Calculated properties

1. ZrTi2SnTe8 (zirconium titanium tin telluride) in #10, two-dimensional crystal, 2 layers: r2SCAN density of states N(E) averaged over approximately EF ± 0.2 eV 0.358 states/eV per atom
2. TiNbAl6 in P4/mmm, Sn substituting for Al (next to 8 Al and 4 Nb), 1 in 24: vdW-DF-C09 (remark: doubtful: it includes the strain energy of another functional's geometry) energy of substitution 1.0 eV
3. Ga2TeSe in #156, two-dimensional crystal, 4 layers: PBE+D3(BJ) electron effective mass 0.13 m₀
4. BaScO2I in C2/c, S substituting for I, 1 in 6: HSE03 theoretical largest gap near EF 2.324 eV, theoretical HOMO-LUMO energy gap ΔEHL 1.272 eV, net μ_spin per cell 1 μB, maximum local spin moment 0.790 μB
5. BaZrPI(11-20) surface in #160, 8.1 Å film: PBEsol average nearest-neighbor distance ⟨dNN⟩ 2.758 Å, film thickness (nucleus to nucleus) 7.437 Å, shortest interatomic contact 2.462 Å
6. Si5Ge2Sn3 in #160, P_Si (site 3 of 5), 6.67% P: SCAN density of states N(E) averaged over approximately EF ± 0.4 eV 0.129 states/eV per atom
7. MoSeTe in #31, two-dimensional crystal, 1 layer: LDA work function 4.6 eV
8. Co2Pt3CuAl6 in Pmm2: PBE (remark: doubtful: it includes the strain energy of another functional's geometry) ΔHf -0.7 eV/atom
9. Mg3H4O5 in #164, V_Mg^{0} (site 2 of 2), 48-atom cell: rev-vdW-DF2 average outward displacement of the defect's nearest neighbors 0.168 Å, maximum displacement of a host atom from its unrelaxed position 0.279 Å
10. InGaS2 (indium gallium sulfide) in #187, Mg_In, 1 in 8: PBE0 (remark: doubtful) net μ_spin per cell 0.500 μB, maximum local spin moment 0.106 μB
11. Ga4B2Sb5P in #1: LDA average volume per atom 22 Å^3/atom
12. ilmenite-type MgGeO3 in #148: LDA theoretical band gap 4.1 eV; vs observed: MgGeO3 (Pbca): optical gap 5.68 eV (polycrystal, 295 K, diffuse reflectance)
13. MgB2Si2 in #58, N_Si, 25% N: revPBE density of states N(E) averaged over approximately EF ± 0.4 eV 0.300 states/eV per atom
14. MgZnTe2 in R3m, (11-20) surface, 6.6 Å film: PBE0@PBE conduction band minimum below the vacuum level 3.0 eV
15. CuSnO2 (copper tin oxide) in #107: PBEsol average volume per atom 15 Å^3/atom
16. PdPtSTe in #160, two-dimensional crystal, 3 layers: r²SCAN+D3(BJ) average nearest-neighbor distance ⟨dNN⟩ 2.467 Å, thickness between the outermost atoms 16.39 Å, average layer spacing d_avg 6.315 Å
17. α-GeSe in Pnma, sheet, 2 layers: SCAN conduction band minimum below the vacuum level 3.6 eV; vs observed: GeSe (Pnma): electron affinity 4.27 eV (ionisation energy less the band gap)
18. Cd4ZnTe5 (cadmium zinc telluride) in #160: PET-OMAD-S (machine-learned potential) average volume per atom 33 Å^3/atom
19. ScGa3O6 (scandium gallium oxide) in #146, V_Ga^{0} (site 3 of 3), 40-atom cell: PBE average outward displacement of the defect's nearest neighbors 0.198 Å, maximum displacement of a host atom from its unrelaxed position 0.300 Å
20. AgCu2 intermetallic in #164, (10-10) slab, 7.0 Å film: PBEsol (remark: doubtful: the k-mesh, or the interpolation on it, may be too coarse) density of states N(E) averaged over approximately EF ± 0.2 eV 0.287 states/eV per atom
21. MgZn2CdO4 in Pm: r2SCAN ΔHf -1.8 eV/atom
22. wolframite InTaO4 in #13: MACE-MPA-0+D3(BJ) (machine-learned potential) ΔHf -2.6 eV/atom
23. NbVO5 in Cm, (010) surface, 7.5 Å film: SCAN (remark: doubtful: it includes the strain energy of another functional's geometry) surface energy γ 0.5 J m-2
24. rutile MgF2 in #136, H_i^{0}, 24-atom cell: PBE net μ_spin per cell 1 μB